When rhombohedral YZnSbTe (R3m, no. 160) is calculated with DFT-HSE06, the theoretical E_g (direct) is 0.86 eV.
We ran r2SCAN+rVV10 on Ag2MnZrS4 (Pm) and found that its theoretical E_g (direct) is 0.35 eV.
We ran DFT-HSE06 on orthorhombic LiBaCl3 (Imma, no. 74) and found that its theoretical E_g (direct) is 5.98 eV.
We ran HSE06+D3 on NaScCl4 (P2/m) and found that its theoretical E_g (direct) is 4.70 eV and its density is 2.44 g/cm³.
We ran HSE06+D3 on HfZrSeS5 (Pm) and found that its theoretical E_g (direct) is 1.81 eV, its density is 5.29 g/cm³ and its decomposition energy (negative if stable) is 1 meV atom⁻¹.
We ran DFT-HSE06 on tetragonal Ac2ZnO4 (I4/mmm, no. 139) and found that its theoretical E_g (direct) is 2.80 eV and its density is 8.67 g/cm³.
When orthorhombic SnICl (Pnma, no. 62) is calculated with DFT-HSE06, the theoretical E_g (direct) is 3.15 eV and the theoretical fundamental gap including spin–orbit effects is 2.97 eV.
We ran DFT-r2SCAN on triclinic RbB2F7 (P1, no. 1) and found that its theoretical E_g (direct) is 9.10 eV.
We ran DFT-HSE06 on rhombohedral PtHfSe2S2 (R-3m, no. 166) and found that its theoretical E_g (direct) is 1.80 eV.
When rhombohedral LiCu3Te2 (R-3m, no. 166) is calculated with DFT-HSE06, the theoretical E_g (direct) is 1.47 eV.
We ran DFT-HSE06 on cubic Cs2NaScH6 (Fm-3m, no. 225) and found that its theoretical E_g (direct) is 4.18 eV.
When monoclinic AgBiP2S6 (C2, no. 5) is calculated with DFT-HSE06, the theoretical E_g (direct) is 2.79 eV, the density is 3.60 g/cm³ and the decomposition energy (negative if stable) is -13 meV atom⁻¹. As measured, AgBiP2S6 (P-1) has a band gap of 1.7 eV (powder, 295 K, diffuse reflectance).